DFT results

orthorhombic LaTe3 (space group Cmcm); r²SCAN0; lattice parameter along the a axis: 4.431 Å; b lattice parameter: 27.042 Å; cell length c: 4.398 Å [measured: a = 4.405, c = 4.42 Å (on the paper's own axes)]
orthorhombic NaGe3P3 (space group Pmc21), geometry optimized with r2SCAN; G0W0 from PBE; calculated direct band gap: 2.13 eV
1:2 ordered perovskite Ba3MgTa2O9; r²SCAN0; cell volume per atom: 13.5 Å³ per atom [measured: volume = 13.65 Å³/atom (diffraction)]
triclinic Ba2B10O17 (space group P-1); MS2 (remark: it relaxed far from the starting structure); E_form: -2.63 eV/atom
orthorhombic Cd4P2I3 (space group Pbca); DFT (r2SCAN); cell volume per atom: 29.5 Å³ per atom [measured: volume = 28.83 Å³/atom (diffraction)]
orthorhombic EuCdGeS4 (space group Ama2); PBE0; calculated direct band gap: 3.02 eV [measured: band gap = 2.5 eV]
CsCl-type HfRu; MACE-MPA-0 (a learned potential that was trained on PBE), at its own relaxed structure and not DFT's; E_form: -0.81 eV/atom [measured: formation enthalpy = -0.9514 eV/atom (calorimetry)]
triclinic RuP4; hybrid DFT (HSE06); E_form: -0.62 eV/atom
ilmenite CoTiO3; hybrid DFT (HSE06); lattice parameter along the a axis: 5.057 Å; cell length c: 13.898 Å [measured: a = 5.066, c = 13.918 Å (ilmenite type, 298 K, X-ray diffraction)]
FeAl2O4 spinel; rev-vdW-DF2 (remark: in its own antiferromagnetic order); total magnetic moment per atom: 0.00 μ_B/atom
zinc-blende ZnS (space group F-43m); LAK; longitudinal velocity of sound: 5.54 km/s; shear wave velocity: 2.95 km/s; θ_D: 356 K [measured: longitudinal speed of sound = 5.51 km/s (β), transverse speed of sound = 2.776 km/s (295 K, Voigt-Reuss-Hill average of measured elastic constants), Debye temperature = 315 K (cubic, 300 K)]
LiF (space group Fm-3m); revPBE; isotropic modulus of rigidity: 39.5 GPa; orientation-averaged Young's modulus: 96.8 GPa; Poisson's ratio of a randomly oriented polycrystal: 0.224; elastic tensor component C11: 89.4 GPa; elastic tensor component C12: 43.1 GPa; elastic tensor component C13: 43.1 GPa [measured: shear modulus = 48.46 GPa (rock salt, 297 K, adiabatic, Hill average from single-crystal constants, resonance), Young's modulus = 116 GPa (cubic, polycrystal, 293 K, isotropic average from single-crystal data), Poisson's ratio = 0.225, C11 = 111.2 GPa (single crystal, 300 K, adiabatic), C12 = 45.6 GPa (cubic, single crystal, 298 K)]
monoclinic TaCl3 (space group C2/m); BLYP (remark: it relaxed far from the starting structure); μ_spin(Ta): 0.00 μB
monoclinic TeCl4 (space group C2/c); HSE06+D3; calculated direct band gap: 3.95 eV
cristobalite-type BPO4 (space group I-4), geometry optimized with r2SCAN; HLE17; calculated direct band gap: 8.89 eV
orthorhombic OsB2; PBE+D3; lattice parameter along the a axis: 2.861 Å; b lattice parameter: 4.662 Å; cell length c: 4.069 Å [measured: a = 4.684, b = 2.871, c = 4.075 Å (on the paper's own axes)]
double perovskite Ba2MgWO6; DFT (r2SCAN); cell volume per atom: 13.3 Å³ per atom [measured: volume = 13.32 Å³/atom (diffraction)]
cubic UN; PET-OMATPES (a learned potential that was trained on r²SCAN), at its own relaxed structure and not DFT's; cell volume per atom: 14.5 Å³ per atom [measured: volume = 14.56 Å³/atom (diffraction)]
ZnTe, lattice parameters and atomic positions from r2SCAN+rVV10; HSE06 with spin-orbit coupling; calculated direct band gap: 2.01 eV [measured: band gap = 2.26 eV (cubic, 300 K)]
tetragonal Ba3Zr2S7 (space group P42/mnm), lattice parameters and atomic positions from r2SCAN+rVV10; an optimally tuned hybrid with spin-orbit coupling; calculated band-gap energy: 1.92 eV [measured: band gap = 1.28 eV (single crystal, 295 K, photoluminescence peak)]
full-Heusler Fe2VSn; PET-OMat (a learned potential that was trained on PBE), at its own relaxed structure and not DFT's; E_form: -0.01 eV/atom
NaCaB5O6(OH)6·5H2O (space group P-1); r²SCANh; elastic tensor component C33: 67.0 GPa; elastic tensor component C44: 18.3 GPa; elastic tensor component C66: 13.1 GPa
tetragonal Zr2Ag (space group I4/mmm); vdW-DF3-opt2; cell volume per atom: 20.9 Å³ per atom [measured: volume = 21.08 Å³/atom (diffraction)]
CeRu2Si2 (space group I4/mmm); rev-vdW-DF2; E_form: -0.83 eV/atom
triclinic NbI5 (space group P-1); vdW-DF3-opt2; lattice parameter along the a axis: 6.958 Å; b lattice parameter: 7.537 Å; cell length c: 10.247 Å; α: 108.93 deg; lattice angle β: 90.84 deg; unit-cell parameter γ: 116.42 deg [measured: a = 7.591, b = 10.322, c = 6.977 Å (X-ray diffraction, on the paper's own axes)]
U3Si (space group I4/mcm); BEEF-vdW; cell volume per atom: 19.4 Å³ per atom [measured: volume = 19.77 Å³/atom (diffraction)]
antifluorite K2Se, lattice parameters and atomic positions from r2SCAN+rVV10; an optimally tuned hybrid with spin-orbit coupling; calculated band-gap energy: 4.45 eV
Ba2YCu4O8 (space group Cmmm); SCAN; lattice parameter along the a axis: 3.851 Å; b lattice parameter: 27.000 Å; cell length c: 3.854 Å [measured: a = 3.868, b = 27.15, c = 3.834 Å (11 K, diffraction, on the paper's own axes)]
cubic Cs2AgBiBr6 (space group Fm-3m); DFT-PBEsol; highest Γ-point phonon frequency including LO-TO splitting: 176 cm-1
bowieite (Rh2S3); r²SCAN+D3; lattice parameter along the a axis: 8.471 Å; b lattice parameter: 5.980 Å; cell length c: 6.135 Å [measured: a = 8.462, b = 5.985, c = 6.138 Å (diffraction, on the paper's own axes)]
chalcopyrite CdGeAs2 (space group I-42d); vdW-DF2; isotropic modulus of rigidity: 21.9 GPa; orientation-averaged Young's modulus: 55.6 GPa; Poisson's ratio of a randomly oriented polycrystal: 0.271; elastic tensor component C11: 62.0 GPa; elastic tensor component C12: 29.9 GPa; elastic tensor component C13: 31.2 GPa [measured: shear modulus = 28 GPa, Young's modulus = 74 GPa, Poisson's ratio = 0.315, C11 = 98 GPa (single crystal), C12 = 59.6 GPa (chalcopyrite, single crystal, 290 K, ultrasonic wave velocity), C13 = 59.6 GPa (single crystal)]
PtAs2 (space group Pa-3); HSE06, corrected for spin-orbit coupling; calculated band-gap energy: 0.73 eV [measured: band gap = 0.8 eV (polycrystal, thermal gap, approximate, sintered sample, from 700-1000 K data, resistivity vs temperature)]